* orthorhombic PbZrO3 [Amm2, No. 38]: SevenNet-l3i5 (machine-learned potential) mean atomic volume 15 Å3/atom; vs measured: volume = 14.36 Å³/atom (diffraction)
* orthorhombic KYSn2O6 [Amm2, No. 38], at 7.5 gigapascals: MACE-MPA-0 (machine-learned potential) mean atomic volume 13 Å3/atom
* rhombohedral Ta4Nb3C7 [R3m, No. 160]: r2SCAN+rVV10 mean atomic volume 11 Å3/atom
* hexagonal SiC [P-6m2, No. 187], +2.4% (0001) biaxial strain: DFT-LDA mean atomic volume 14 Å3/atom; vs measured: unstrained SiC (R3m): volume = 10.36 Å³/atom (diffraction)